Calculated properties

When PdPtGe2 (Pmc21) is calculated with DFT-PBE, the calculated band-gap energy is 0.0 eV. When a 2D slab of PtS2 (two layers, turned 180°, S over a deeper S) is calculated with DFT (r2SCAN), the calculated band-gap energy is 1.2 eV. When FeCoNi (Pmc21) (2 + 2 superlattice) is calculated with DFT-PBE, the calculated band-gap energy is 0.0 eV. When AlGaPAs (Pmm2) (3 + 3 superlattice) is calculated with HSE06@PBE, the calculated band-gap energy is 1.8 eV. When CaAl2PbSi (P3m1) is calculated with DFT (r2SCAN), the calculated band-gap energy is 0.0 eV. When PbSnSSe (P4/mmm) is calculated with r2SCAN+rVV10, the calculated band-gap energy is 0.0 eV. We ran GW (G0W0 from PBE) on ZrSnSSe3 (P3m1) (1 + 1 superlattice) and found that its calculated band-gap energy is 1.0 eV. When fcc Ag is calculated with DFT-PBEsol, the calculated band-gap energy is 0.0 eV. In experiments on Ag (Fm-3m), the band gap is 0 eV (a metal, no gap).